Compound  Symmetry  System  measured  Method  Remark  Result
AgAl5  P4/mmm  -  -  PET-OMat-S (machine-learned potential)  -  shear modulus (Hill average) 20.07 GPa; Young's modulus (Hill average) 55.44 GPa; elastic constant C11 106.0 GPa; elastic constant C12 63.60 GPa; elastic constant C13 61.31 GPa; elastic constant C33 116.3 GPa
Sb₂Te₃  R-3c  +1% uniaxial deformation along [1-100]  -  r2SCANh  -  energy relative to the unstrained cell -4.890 meV/atom; uniaxial stress, positive in tension -0.242 GPa
InPd₆V  P4/mmm  at a pressure of 2.5 GPa  -  rVV10  -  magnetic moment 0.06 μB/atom
Cl₄CsH₂Rb  I422  -  -  r²SCAN  -  electron effective mass 0.44 m_e
La2RhPt3Ge4  P-4m2  -  -  PBEsol+DMFT  -  largest lasting moment of a d shell in the paramagnet 0.162 μB; largest instantaneous moment of a d shell 1.200 μB; mass enhancement of the quasiparticles 1.064
GeSi₅Sn₆  P3m1  (11-20)-plane biaxial strain: -0.75%  -  r²SCAN  -  lattice constant a 4.219 Å; lattice constant c 20.97 Å; density 4.722 g/cm³; mean distance to the nearest neighbour 2.531 Å; shortest distance from Si to its first shell of neighbours 2.366 Å; longest distance from Si to its first shell of neighbours 2.602 Å
AsGa₃InN₃  R3m  -  -  PET-OMAD-S (machine-learned potential)  -  formation energy -0.31 eV/atom
CSc₅  R-3m  under +4.5% shear between [11-20] and [1-100]  -  r²SCAN  -  computed band gap 0.00 eV
Nb2WSi3C6  P3m1  -  -  PBEsol  -  reflectance at 589 nm 31.60 %; refractive index at 589 nm 2.955; extinction coefficient at 589 nm 1.280; refractive index at 193 nm 2.480; extinction coefficient at 193 nm 2.213
InB5N3P3  Cm  -  -  MS-B86bl  -  density of states within about 0.4 eV of the Fermi level 0.075 states/eV per atom
Ge₄PbSe₃Te₂  I4mm  -  -  LDA  -  formation energy -0.18 eV/atom
MoS₂Se₂Sn  P-3m1  -  -  HSE06  -  density of states within about 0.2 eV of the Fermi level 0.119 states/eV per atom
Ga₂In₂SSe₃  Pm  (001)-plane biaxial strain: -2.4%  -  HSE06+D3  -  computed band gap 2.06 eV
SeSn  P6₃/mmc  -  -  LDA  doubtful: it includes the strain energy of another functional's geometry  energy relative to the Pnma structure 63.60 meV/atom
Ge₇Si  P-4m2  -  -  PET-OMat-S (machine-learned potential)  -  volume 23.4 Å³/atom
Cu₄La₄O₄SSe₃  P4mm  -  -  r²SCAN  -  hole mass (harmonic mean over directions) 0.730 m_e
Al₅Pt₂Ti  I4/mmm  +1.2% uniaxial deformation along [100]  -  EAM (force field)  -  energy relative to the unstrained cell 0.608 meV/atom; uniaxial stress, positive in tension 1.029 GPa
C₂SiSn  Pmm2  -  -  rev-vdW-DF2  -  formation energy 0.70 eV/atom
Cu₅NiPt₄  P4/mmm  (001)-plane biaxial strain: +1%  -  r²SCAN  -  reflectance at 589 nm 63.17 %; refractive index at 589 nm 2.195; extinction coefficient at 589 nm 3.692; refractive index at 193 nm 1.330; extinction coefficient at 193 nm 1.626
C₁₁H₈BrN₃O  P-1  -  a = 5.84, b = 7.332, c = 13.336 Å (single crystal, 120 K, single-crystal X-ray diffraction, on the paper's own axes)  HSE06+D3  -  lattice constant a 5.872 Å; lattice constant b 7.458 Å; lattice constant c 13.45 Å; density 1.770 g/cm³; mean distance to the nearest neighbour 1.178 Å; shortest distance from Br to its first shell of neighbours 1.887 Å
CdGeN2  R-3m  -  -  revTPSS  -  volume 16.3 Å³/atom
Cr₂Fe  P-3m1  -  -  PBEsol+SOC  -  magnetic moment 0.68 μB/atom
Ni₇Re  P-6m2  -  -  MS-B86bl  -  reflectance at 589 nm 69.02 %; refractive index at 589 nm 3.347; extinction coefficient at 589 nm 4.931; refractive index at 193 nm 1.557; extinction coefficient at 193 nm 1.619
Mo₉Ta₃W₄  Pm-3m  -  -  PBEsol  -  volume 15.8 Å³/atom